Calculated properties

Compound; Symmetry; System; Method; Remark; Result; experimental value
orthorhombic SrRuO₃; -; -; Meep, on r2SCAN; -; "extinction ratio of the wire grid at 365 nm 16.5 dB; TM transmittance of the wire-grid polarizer at 365 nm 66 %"; -
double perovskite Sr₂CaWO₆; P2₁/c; (010) face; DFT-r2SCAN; perhaps lowered by a distortion; surface energy σ 1.12 J m-2; -
orthorhombic SrMg₅Al₂; Immm; (110) face; DFT-r2SCAN; -; surface energy σ 0.81 J m-2; -
Bi3Sb2Te2; C2/m; -; r2SCAN+rVV10; -; net magnetic moment μ 0.00 μB/atom; -
orthorhombic Nd₂Co₂In; Cmmm; -; DFT-r2SCAN; -; average volume per atom 22.8 Å3/atom; -
CuHg2BS4; I-4; -; DFT-r2SCAN; -; average volume per atom 19.2 Å3/atom; -
cubic PtSbTe; P2₁3; -; r2SCAN+rVV10; -; bulk modulus B0 105 GPa; -
tetragonal Nb₅AlSn₂; I4/mcm; (001) face; DFT-r2SCAN; -; surface energy σ 1.92 J m-2; -
hexagonal Sr₂Ga₂I; P6₃/mmc; (0001) face; r2SCAN+rVV10; -; surface energy σ 0.48 J m-2; -
trigonal Mg₂In₂S₅; P3̄m1; -; DFT-HSE06; -; theoretical direct band gap 2.16 eV; -
tetragonal Pd₂CuBe; P4/mmm; (103) face; DFT-r2SCAN; -; work function Φ 4.61 eV; -
triclinic Li₂Mg₂Ge₅O₁₃; P1̄; -; DFT-r2SCAN; -; net magnetic moment μ 0.00 μB/atom; -
Cu2SiS3; Cmc21; temperature: 600, carriers: electrons, doping: 19; AMSET, without screening, in r2SCAN with spin-orbit coupling; -; "n-type carrier mobility at 600 K computed with AMSET 39 cm2/V·s; n-type Seebeck coefficient S (10¹⁹ cm⁻³, 600 K, AMSET) -421 uV/K; AMSET power factor at 600 K and optimal electron doping 17.5 μW/(cm K²)"; -
tetragonal CaBeTe₂; I4̄2d; (102) face; DFT-r2SCAN; -; surface energy σ 0.27 J m-2; -
cubic MgSc₂O₄; Fd3̄m; -; DFT-r2SCAN; -; formation enthalpy -3.56 eV/atom; -
orthorhombic KGe₂N₃; Cmc2₁; -; a photodiode's simulation (drift-diffusion, with HSE06's gap and AMSET on r2SCAN's bands); -; "PD bandwidth 2.43 GHz; bandwidth-efficiency product 0.73 GHz; J_sat 397.7 A/cm²; QE (λ = 355 nm) 30 %"; -
orthorhombic V₅P₂N; Pbam; -; anisotropic Eliashberg theory in r2SCAN; -; anisotropic Eliashberg Tc with the r2SCAN functional (incl. SOC correction, if any) 2.1 K; -
triclinic Na₃NiO₃; P1̄; -; r2SCAN+U; -; average volume per atom 13.5 Å3/atom; -
rhombohedral Pb₃Bi₂Se₆; R3̄m; scheme: MBD-FI, parts: layers; HSE06+TS; -; HSE06+TS exfoliation energy 15.4 meV/Å²; -
Hf3Ni2Si3; Cmcm; -; DFT-r2SCAN; -; "hyperbolic bandwidth 0.00 eV; chroma 3; lightness in CIE L*a*b* colour space 75; a* -1; color coordinate b* 3; lowest plasma energy Ep over electric-field directions 2.74 eV"; -
orthorhombic ordered In₀.₂₅Ga₀.₇₅N; Pmn2₁; -; DFT-HSE06; -; "theoretical direct band gap 2.38 eV; density ρ 6.42 g cm⁻³; energy relative to competing phases 37 meV atom⁻¹"; In0.25Ga0.75N (alloy, wurtzite, P63mc): band gap = 2.71 eV (film, spectroscopic ellipsometry)
tetragonal Na3PS4; P-421c; -; DFT-r2SCAN; -; formation enthalpy -1.06 eV/atom; -
monoclinic Fe₃Al₈; C2/c; -; r2SCAN+rVV10; -; formation enthalpy -0.22 eV/atom; -
TaNb; Cmmm; -; DFT-r2SCAN; -; formation enthalpy 0.00 eV/atom; -